PBE predicts that orthorhombic BaAg<sub>2</sub>TiSe<sub>4</sub> in I222, orthorhombic (-3% (010) biaxial strain) has a V/N of 27.7 A^3/atom.
PET-OMat-S (machine-learned potential) gives MnFe2 in Fmmm (-3% biaxial strain in the (001) plane) a V/N of 10.8 A^3/atom.
GFN1-xTB (tight binding) gives tetragonal In<sub>2</sub>PAs in P-4m2, tetragonal a V/N of 27.2 A^3/atom.
PBE+D3(BJ) predicts that tetragonal ZnSnO<sub>2</sub> in P4mm, tetragonal has a V/N of 16.8 A^3/atom.
RPBE predicts that hexagonal Ag<sub>2</sub>O has a V/N of 15.7 A^3/atom. In experiments on Ag2O (Pn-3m), the volume is 17.98 Å³/atom (diffraction).
PBEsol predicts that tetragonal La<sub>6</sub>CdInC<sub>2</sub> in P4/mmm, tetragonal has a V/N of 27.5 A^3/atom.
PBE gives orthorhombic Ni<sub>3</sub>Sb in Pmmn, orthorhombic (-2% [001] uniaxial strain) a V/N of 12.9 A^3/atom. Experimentally, unstrained Ni3Sb (Pmmn) has a volume of 13.02 Å³/atom (diffraction).
MACE-MPA-0 (machine-learned potential) predicts that rhombohedral ZnBi<sub>2</sub>SnO<sub>6</sub> in R3, rhombohedral has a V/N of 14.0 A^3/atom.
PBEsol gives rhombohedral Ti<sub>2</sub>CSi in R-3m, rhombohedral a V/N of 12.7 A^3/atom.
GFN1-xTB (tight binding) predicts that NbMoS4 in P-3m1 (+1.6% biaxial strain in the (0001) plane) (remark: doubtful: it relaxed to a cell whose proportions differ from the given one's by over 8%) has a V/N of 17.4 A^3/atom.
AM05 predicts that wurtzite GaAs has a V/N of 23.2 A^3/atom. Measurements on GaAs (F-43m) find a volume of 22.59 Å³/atom (diffraction).
PW91 gives rhombohedral GaAlP<sub>2</sub> in R3m, rhombohedral a V/N of 21.0 A^3/atom.